Computed values

Task: estimate the LDA result for aluminum arsenide (uniaxial [001] strain of +4.5%, laterally clamped).
Answer: theoretical bandgap 1.45 eV
In the lab, unstrained AlAs (F-43m) shows a band gap of 2.17 eV (298 K).

Q: What does GW (G0W0 from PBE) give for 2H-tin(IV) sulfide (space group #164) (under biaxial strain of -1.6% in the (0001) plane)?
A: The theoretical bandgap is 2.09 eV.
As measured, SnS2 (P-3m1) has a band gap of 2.22 eV (single crystal, n-type, grown by chlorine vapor transport).

Task: estimate the HSE06 result for half-Heusler TiNiGe (space group #216).
Answer: theoretical bandgap 0.86 eV

Task: estimate the PBE result for Ti2NbCN2 (space group #156).
Answer: theoretical bandgap 0.00 eV

Task: estimate the HSE06@PBE result for rock-salt strontium telluride.
Answer: theoretical bandgap 2.39 eV
Experimentally, SrTe (Fm-3m) has a smallest direct gap of 3.6 eV (optical spectroscopy).

Q: What does TPSS give for SiSn (space group P-6m2) (-1.6% biaxial strain in the (0001) plane)?
A: The theoretical bandgap is 0.15 eV.

Task: estimate the GW (G0W0 from PBE) result for zinc-blende beryllium telluride (under biaxial strain of -0.8% in the (001) plane).
Answer: theoretical bandgap 2.67 eV
Measurements on unstrained BeTe (zinc blende, F-43m) find a band gap of 2.8 eV (300 K, indirect, optical reflection).

Task: estimate the HSE06@PBE result for antifluorite disodium oxide.
Answer: theoretical bandgap 3.54 eV